[DFT (r2SCAN)] BaFe2O4 in #166: cell volume per atom = 24.1 Å3/atom; vs experiment: BaFe2O4 (Cmc21): volume = 15.47 Å³/atom (diffraction)
[r2SCANh] Mg2ZnO3 in #160: cell volume per atom = 11.7 Å3/atom
[DFT (r2SCAN)] Ta6Co6Si in #166: cell volume per atom = 14.3 Å3/atom
[DFT (r2SCAN)] BaMg2Sn in #63: cell volume per atom = 30.9 Å3/atom
[r2SCAN+rVV10] Cu3Sb in Fm-3m, no spin: cell volume per atom = 14.5 Å3/atom
[r2SCAN+U+rVV10] CsFeTi2O6 in #71: cell volume per atom = 14.6 Å3/atom
[r2SCAN+rVV10] Tl2Re3Cl18 in #1: cell volume per atom = 25.8 Å3/atom
[r2SCAN+rVV10] CuS in #166: cell volume per atom = 16.7 Å3/atom; vs experiment: CuS (P63/mmc): volume = 17.04 Å³/atom (diffraction)
[DFT (r2SCAN)] ordered Sc0.75Al0.25N in #36: cell volume per atom = 11.1 Å3/atom
[DFT (r2SCAN)] CoGa3 in #136: cell volume per atom = 15.3 Å3/atom; vs experiment: volume = 15.64 Å³/atom (diffraction)
[DFT (r2SCAN)] Ba2Mg3O5 in #71: cell volume per atom = 14.7 Å3/atom
[DFT (r2SCAN)] Ni2Pd3Cu in #99: cell volume per atom = 13.0 Å3/atom
[DFT (r2SCAN)] YbZnCl5 in #12: cell volume per atom = 28.1 Å3/atom
[DFT (r2SCAN)] Co3Pd9Te8 in #5: cell volume per atom = 20.9 Å3/atom
[DFT (r2SCAN)] CaCoCrVSe6 in #1: cell volume per atom = 21.4 Å3/atom
[r2SCAN+rVV10] BaBiS2F in Aem2: cell volume per atom = 24.9 Å3/atom
[DFT (r2SCAN)] In2C in #2: cell volume per atom = 21.7 Å3/atom
[r2SCAN+rVV10] Ir2WTe6 in #2: cell volume per atom = 26.3 Å3/atom
[hybrid DFT (HSE06)] SiO2 in Fd-3m: cell volume per atom = 16.9 Å3/atom; vs experiment: volume = 15.04 Å³/atom (diffraction)
[DFT (r2SCAN)] Ca3Sc in #149: cell volume per atom = 38.2 Å3/atom
[hybrid DFT (HSE06)] Na4CaCd3Zr2O10 in #12: cell volume per atom = 12.8 Å3/atom
[DFT (r2SCAN)] Mo9Si in P-1: cell volume per atom = 15.3 Å3/atom
[hybrid DFT (HSE06)] Mg2AsBr in #166: cell volume per atom = 22.9 Å3/atom
[DFT (r2SCAN)] PtAl4Ge5 in #51: cell volume per atom = 20.8 Å3/atom
[r2SCAN+rVV10] GeS4 in C2: cell volume per atom = 24.8 Å3/atom
[r2SCAN+rVV10] NaMnAs in #129: cell volume per atom = 20.2 Å3/atom; vs experiment: volume = 20.87 Å³/atom (diffraction)
[DFT (r2SCAN)] Na2MnAlH6 in #225: cell volume per atom = 8.4 Å3/atom
[DFT (r2SCAN)] Ca3CuOsO6 in #167: cell volume per atom = 12.3 Å3/atom
[DFT (r2SCAN)] CsRb2NaGe2Si2 in Pnma: cell volume per atom = 35.2 Å3/atom
[DFT (r2SCAN)] Zr2Mn5Sn3 in #99: cell volume per atom = 19.0 Å3/atom
[DFT (r2SCAN)] MnAl4C4 in P63/mmc: cell volume per atom = 11.2 Å3/atom
[DFT (r2SCAN)] La3B2 in P4/mbm: cell volume per atom = 22.8 Å3/atom